Simulation summary

TlBa2PaO6 (C2/m) by r²SCAN shifted to the HSE06 gap → energy at which direct absorption first reaches 1 per micrometre 4.19 eV, calculated absorption threshold measured from the band-gap energy 0.27 eV, energy at which direct absorption first reaches 10 per micrometre 4.43 eV, direct absorption coefficient at 589 nm 0.00 per μm, photovoltaic efficiency limit of a 0.5 μm film from direct optical transitions 0.0 %
6H-SiC by DFT-r2SCAN → C11 523 GPa, C12 110 GPa, C13 51.7 GPa, C33 575 GPa, C44 175 GPa; vs lab value: C11 500 GPa (6H, single crystal, 298 K, mixed polytype specimen, predominantly 6H), C12 111 GPa (6-layer polytype, single crystal, 300 K), C13 52 GPa (6H), C33 565 GPa (6H, single crystal), C44 163 GPa (6H)
NaUVO5 (C2/c) by r²SCAN+U → Bader partial charge averaged over Na sites 0.91 e, Bader partial charge averaged over U sites 2.86 e, Bader partial charge averaged over V sites 2.15 e, Bader partial charge averaged over O sites -1.18 e
Y6SiSe2S3 (C2/m) by DFT-r2SCAN → C44 71.7 GPa, C55 71.8 GPa, C66 53.1 GPa, C15 -23.1 GPa, C25 23.0 GPa, C35 0.4 GPa
La3Ti3O8Se2 (P21/m) by DFT-HSE06 → largest sphere-integrated Ti moment magnitude 0.65 Bohr magnetons
BaZnIn (P63/mmc) by DFT-r2SCAN → V/N 31 A^3/atom
Bi2MgF12 (P-1) by r²SCAN+rVV10 → C11 49.9 GPa, C12 15.2 GPa, C13 12.5 GPa, C22 69.7 GPa, C23 19.5 GPa, C33 42.6 GPa
TiSnO3 (P21/m) by DFT-HSE06 → calculated band gap 3.1 eV; vs lab value: TiSnO3 (R-3): band gap 1.82 eV (powder, diffuse reflectance)
Li3ScBr6 (C2) by r²SCAN+rVV10 shifted to the HSE06 gap → energy at which direct absorption first reaches 1 per micrometre 4.66 eV, calculated absorption threshold measured from the band-gap energy 0.13 eV, energy at which direct absorption first reaches 10 per micrometre 4.75 eV, direct absorption coefficient at 589 nm 0.00 per μm, photovoltaic efficiency limit of a 0.5 μm film from direct optical transitions 0.0 %
MgZnAl14 (Amm2) by DFT-r2SCAN → volume-normalised absorption cross-section of a small spherical particle in water over 400–700 nm 1.9 μm²/μm³, volume-normalised absorption cross-section of a small spherical particle in water over 700–1350 nm 0.57 μm²/μm³
CaHfN2 (R-3m) by GW (G0W0@r²SCAN) → calculated band gap 1.6 eV
La3Ir2Ga3 (C2/m) by DFT-r2SCAN → hyperbolic bandwidth 0.00 eV, average interband ε₂ between 800 and 2500 nm 35
Rb2AgAsCl6 (Fm-3m) by r²SCAN+rVV10 → V/N 27 A^3/atom
Rb3MnBr7 (P4/mbm) by r²SCAN+U+rVV10 → onset of opposite-spin states below the top of the valence band 0.06 eV, spin splitting between the conduction band edges 2.37 eV
C8H8N4O2 (P-1) by r²SCAN+rVV10 → 2p-projected electron count per C site in the occupied bands 2.6, DOS-weighted average of E − E_VBM over occupied C 2p states -5.41 eV, 1s-projected electron count per H site in the occupied bands 0.6, DOS-weighted average of E − E_VBM over occupied H 1s states -7.02 eV, 2p-projected electron count per O site in the occupied bands 4.7, DOS-weighted average of E − E_VBM over occupied O 2p states -4.86 eV
USeBr (P-1) by r²SCAN+rVV10 → first-neighbor distance r(U–Se) 2.93 Å, first-neighbor distance r(U–Br) 3.05 Å
Zr3IrCu2Al3 (P-62m) by DFT-r2SCAN → volume-normalised absorption cross-section of a small spherical particle in water over 400–700 nm 15 μm²/μm³, volume-normalised absorption cross-section of a small spherical particle in water over 700–1350 nm 5.4 μm²/μm³
Cs2(N3)I (P4/mbm) by r²SCAN+SOC → hole-band spin splitting 0.00 meV, k-linear spin-splitting coefficient of the valence band 0.00 eV Å, conduction-band spin splitting 0.00 meV, conduction-band spin-splitting coefficient α 0.00 eV Å
Ag9GaS6 (P1) by DFT-r2SCAN → effective mass of electrons 0.13 m0
La2Rh5InSi2 (P4/mbm) by DFT-r2SCAN → mean Bader atomic volume of lanthanum 19.2 Å³, mean Bader atomic volume of rhodium 19.6 Å³, mean Bader atomic volume of indium 20.0 Å³, mean Bader atomic volume of silicon 11.2 Å³
spinel ZnAl2Se4 by r²SCAN+SOC → hole-band spin splitting 0.00 meV, k-linear spin-splitting coefficient of the valence band 0.00 eV Å, conduction-band spin splitting 0.00 meV, conduction-band spin-splitting coefficient α 0.00 eV Å
Sr2GeS4 (Pnma) by r²SCAN+rVV10 → V/N 25 A^3/atom
La2Pd4CuAl3 (P-4m2) by DFT-r2SCAN → 5d-projected electron count per La site in the occupied bands 2.0, occupied La 5d band centre relative to EF -2.43 eV, 4f-projected electron count per La site in the occupied bands 0.2, occupied La 4f band centre relative to EF -2.00 eV, 4d-projected electron count per Pd site in the occupied bands 9.3, occupied Pd 4d band centre relative to EF -3.60 eV
Rb2TaI2Br4 (Fmmm) by r²SCAN+rVV10 → effective mass of electrons 1.20 m0
YGa3Al2 (P-3m1) by DFT-r2SCAN → shear modulus 51.9 GPa, Young's modulus of elasticity 127 GPa, Poisson's ratio 0.23, volumetric mass density 5.28 g/cc, K 77.4 GPa, universal anisotropy index (5G_V/GR + KV/KR − 6) 0.27
ScHfZrRh (P4mm) by DFT-r2SCAN → density of states at the Fermi energy 0.79 per eV per atom
GdHoAg2O4 (P-3m1) by r²SCAN shifted to the HSE06 gap (remark: 4f levels left out) → energy at which direct absorption first reaches 1 per micrometre 4.51 eV, calculated absorption threshold measured from the band-gap energy 0.72 eV, energy at which direct absorption first reaches 10 per micrometre 4.57 eV, direct absorption coefficient at 589 nm 0.00 per μm, photovoltaic efficiency limit of a 0.5 μm film from direct optical transitions 0.0 %
GdRh5 (P6/mmm) by DFT-r2SCAN → unscreened plasma energy of the conduction electrons 5.43 eV, minimum Drude plasma frequency over polarization directions 5.06 eV, lowest plasmon frequency 9.75 eV, plasmonic quality factor −ε1/ε2 at 633 nm 0.58, solar absorptivity of the opaque material 28 %, T_lum (film thickness 10 nm) 18 %
BaZn2Al4 (Cmmm) by DFT-r2SCAN → volume-normalised absorption cross-section of a small spherical particle in water over 400–700 nm 11 μm²/μm³, volume-normalised absorption cross-section of a small spherical particle in water over 700–1350 nm 3.0 μm²/μm³
BaScReO6 (P312) by r²SCAN+SOC → hole-band spin splitting 0.00 meV, k-linear spin-splitting coefficient of the valence band 0.07 eV Å, conduction-band spin splitting 0.00 meV, conduction-band spin-splitting coefficient α 0.08 eV Å
FrNaCdSe2 (I-4m2) by DFT-HSE06 → calculated direct band gap 2.09 eV, calculated energy gap including spin-orbit interaction 1.96 eV, calculated lowest direct bandgap including spin-orbit interaction 1.96 eV
C12H12Cl4Cu2N6 (C2/c) by r²SCAN+rVV10 → V/N 11 A^3/atom